First-principles data

H-phase Ti2CS / vdW-DF2 / cell parameter a 3.282 Å / c lattice constant 11.465 Å; vs measured: a = 3.21, c = 11.22 Å (MAX phase)
zinc arsenide [#137] / rVV10 / cell parameter a 8.508 Å / c lattice constant 12.011 Å; vs measured: a = 8.316, c = 11.76 Å (Zn3P2 type)
antifluorite Rb2O [Fm-3m] / HSE06 / cell parameter a 6.777 Å; vs measured: a = 6.742 Å (cubic)
ScPd [Pm-3m] / PBE0 / cell parameter a 3.300 Å; vs measured: a = 3.283 Å (CsCl type)
cubic scandia [#206] / revPBE / cell parameter a 9.956 Å; vs measured: a = 9.81 Å (body-centred cubic)
Ag2In2GeSe6 [Cc] / SCAN / cell parameter a 12.842 Å / unit-cell edge length b 7.567 Å / c lattice constant 12.781 Å / beta 109.53 °; vs measured: a = 12.692, b = 7.492, c = 12.644 Å (on the paper's own axes)
zircon-type thulium orthophosphate / r²SCAN0 / cell parameter a 6.771 Å / c lattice constant 5.920 Å; vs measured: a = 6.822, c = 5.98 Å (zircon, powder XRD)
iron disilicide [#64] / rVV10 / cell parameter a 9.931 Å / unit-cell edge length b 7.803 Å / c lattice constant 7.859 Å; vs measured: a = 9.863, b = 7.791, c = 7.833 Å (diffraction, on the paper's own axes)
tetragonal CeC2 [I4/mmm] / HSEsol / cell parameter a 3.832 Å / c lattice constant 6.432 Å; vs measured: a = 3.877, c = 6.485 Å (α, tetragonal CaC2 type)
aragonite-type strontium carbonate / rVV10 / cell parameter a 6.013 Å / unit-cell edge length b 5.144 Å / c lattice constant 8.463 Å; vs measured: a = 6.02, b = 5.093, c = 8.376 Å (diffraction, on the paper's own axes)
cooperite (platinum monosulfide) / SCAN / cell parameter a 3.474 Å / c lattice constant 6.081 Å; vs measured: a = 3.47, c = 6.11 Å (cooperite, tetragonal)
B1 Re3 [#63] / r²SCAN+rVV10 / cell parameter a 2.890 Å / unit-cell edge length b 9.327 Å / c lattice constant 7.263 Å; vs measured: a = 2.89, b = 9.313, c = 7.258 Å (diffraction, on the paper's own axes)
BiMnO3 [C2/c] / SCAN / cell parameter a 9.544 Å / unit-cell edge length b 5.591 Å / c lattice constant 9.845 Å / beta 110.69 °; vs measured: a = 9.541, b = 5.613, c = 9.863 Å (polycrystal, 300 K, neutron powder diffraction, on the paper's own axes)
sursassite Mn2Al3Si3O11(OH)3 / PBE+D3 (remark: D3 may have made this false) / cell parameter a 8.669 Å / unit-cell edge length b 5.768 Å / c lattice constant 9.683 Å / beta 109.18 °
Pb3(B3O7)(NO3) [Pnma] / HSEsol / cell parameter a 10.320 Å / unit-cell edge length b 7.947 Å / c lattice constant 11.045 Å; vs measured: a = 10.348, b = 7.891, c = 11.212 Å (293 K, diffraction, on the paper's own axes)
chalcopyrite ZGP [#122] / r2SCAN / cell parameter a 5.447 Å / c lattice constant 10.730 Å; vs measured: a = 5.465, c = 10.708 Å (chalcopyrite, single crystal)
lead hafnate [#55] / RPBE / cell parameter a 6.001 Å / unit-cell edge length b 11.911 Å / c lattice constant 8.338 Å; vs measured: a = 5.856, b = 11.729, c = 8.212 Å (100 K, diffraction, on the paper's own axes)
B2 ScAu / revPBE / cell parameter a 3.430 Å; vs measured: a = 3.37 Å (diffraction)
cotunnite-type strontium hydride [#62] / PBE / cell parameter a 6.365 Å / unit-cell edge length b 3.861 Å / c lattice constant 7.297 Å; vs measured: a = 6.382, b = 3.874, c = 7.322 Å (powder X-ray diffraction, on the paper's own axes)
NbCo3 [P63mc] / r2SCAN / cell parameter a 4.725 Å / c lattice constant 15.588 Å
siderite (FeCO3) [R-3c] / B3LYP / cell parameter a 4.725 Å / c lattice constant 15.621 Å; vs measured: a = 4.68, c = 15.36 Å
CuAu-type NbIr / r²SCAN+rVV10 / cell parameter a 2.853 Å / c lattice constant 3.860 Å; vs measured: a = 2.85, c = 3.861 Å (diffraction)
Au1 Nb3 [#223] / optB88-vdW / cell parameter a 5.233 Å; vs measured: a = 5.203 Å (A15, arc-melted, annealed in vacuum 1 week at 1400 C)
Rh1 Ti1 [#123] / revTPSS / cell parameter a 2.930 Å / c lattice constant 3.386 Å; vs measured: a = 4.173 Å (CuAu type)